DFT results

crystal, symmetry, system, functional, remark, result, experimental value
cubic TaCo, Pm3̄m, -3% biaxial strain in the (001) plane, LDA, not the ground state, density of states N(E) averaged over approximately E_F ± 0.2 eV 1.474 states/eV per atom; ⟨v_F⟩ 3.450 10⁵ m/s; spin polarization near the Fermi level -4.38 %; largest local spin magnetic moment μ_spin 0.148 μB, -
orthorhombic CaRhCoSnSi, Imm2, -, r2SCAN, -, formation energy from the elements -0.57 eV/atom, -
hexagonal ReRu₃, P6₃/mmc, -, r2SCAN, -, volume 13.7 Å³ per atom, -
monoclinic Co₂P₂O₇, C2/m, -, r2SCAN, -, total magnetic moment per atom 0.55 μ_B/atom, -
CeAs5, P21/m, -, HSE06, -, total magnetic moment per atom 0.17 μ_B/atom, -
orthorhombic ordered K₀.₂Na₀.₈Cl, Immm, -, HSE06, -, computed minimum direct band gap 6.295 eV; shear modulus (VRH average) 13.24 GPa; Hill-averaged Young's modulus 33.22 GPa; ν_VRH 0.254; longitudinal sound velocity v_l (polycrystalline) 4.391 km s⁻¹; polycrystalline shear wave velocity 2.521 km s⁻¹, -
A15 V₃Au, -, -, r2SCAN, -, crystallographic density D_x 10.22 g/cc; average distance from each atom to its closest neighbor 2.494 Å; a 4.845 Å; mean bond length between the Au site and its 12 nearest neighbours 2.708 Å, a = 4.88 Å (A15)
HfTaNbWC4, Cm, "-1.5% uniaxial strain along [001], other dimensions held", r2SCAN, -, density of states N(E) averaged over approximately E_F ± 0.2 eV 0.292 states/eV per atom; total energy per atom referenced to zero strain 4.883 meV per atom; uniaxial stress (tension positive) -9.440 GPa, -
orthorhombic Mg₅Ag₆Ga, Immm, -, r2SCAN, -, Debye temperature from elastic constants 270.4 K, -
trigonal SrLaPt₂P₂, P3̄m1, -1% biaxial strain in the (0001) plane, PBEsol, -, volume 20.9 Å³ per atom, -
Ti2BiSb3, Fmm2, -, PBEsol, -, formation energy from the elements -0.40 eV/atom, -
AuAlGeSe4, I-4, -, HSE06, -, computed E_g 1.85 eV, -
UAs, P63/mmc, started as NiAs type, r2SCAN, doubtful: the cell isn't fully relaxed, computed E_g 0.00 eV, "UAs (Fm-3m): band gap 0 eV (a metal, no gap)"
tetragonal MnGaGe, P4/nmm, spins ferromagnetic, r2SCAN, -, a 4.020 Å; lattice parameter c 5.905 Å; crystallographic density D_x 6.867 g/cc; average distance from each atom to its closest neighbor 2.527 Å, "MnGaGe (Cu2Sb type, P4/nmm): a = 3.963, c = 5.895 Å"
BaGa2B2O7, R32, -, PBEsol, -, computed minimum direct band gap 3.998 eV, -
triclinic C₁₂H₁₄N₄O₆Hg, P1̄, on the lattice of C12H14N4O6Zn, PBEsol+D3, doubtful, m_h* (harmonic average over directions) 3.151 m₀, -
orthorhombic IrCo₅Ni, Cmmm, -, PBEsol, -, crystallographic density D_x 11.81 g/cc; average distance from each atom to its closest neighbor 2.454 Å; a 3.550 Å; unit-cell edge length b 24.50 Å; lattice parameter c 3.529 Å, -
trigonal Sr₃MnBi₂O₉, P3̄m1, -, LDA, -, computed E_g 0.00 eV, -
cubic MgPd₂Ag, F4̄3m, -, PBEsol, -, formation energy from the elements -0.35 eV/atom, -
monoclinic Si₂GeC₃, Cm, -, CAM-B3LYP, "doubtful: the k-mesh, or the interpolation on it, may be too coarse", computed E_g 7.72 eV, -
tetragonal RuNi₂AlC, P4/mmm, -, PBEsol, -, density of states N(E) averaged over approximately E_F ± 0.2 eV 0.495 states/eV per atom; shear modulus (VRH average) 103.5 GPa; Hill-averaged Young's modulus 271.6 GPa; elastic stiffness constant C11 395.4 GPa; elastic stiffness constant C12 169.0 GPa; elastic stiffness constant C13 128.4 GPa, -
tetragonal Mg₇MnO₈, P4/mmm, -1% uniaxial strain along [110], PBEsol, -, computed E_g 0.00 eV, -
tetragonal LuHf₂NbO₈, I4̄m2, -, PBEsol, -, m_h* (harmonic average over directions) 3.948 m₀, -
C18H12F4, P-1, -1% uniaxial strain along [010], HSE06+D3, -, a 6.728 Å; unit-cell edge length b 7.219 Å; lattice parameter c 7.622 Å; crystallographic density D_x 1.466 g/cc; average distance from each atom to its closest neighbor 1.165 Å; distance from carbon to the closest atom in its first coordination shell 1.079 Å, "C18H12F4 (P-1): a = 6.752, b = 7.414, c = 7.515 Å (single crystal, 183 K, single-crystal X-ray diffraction, on the paper's own axes)"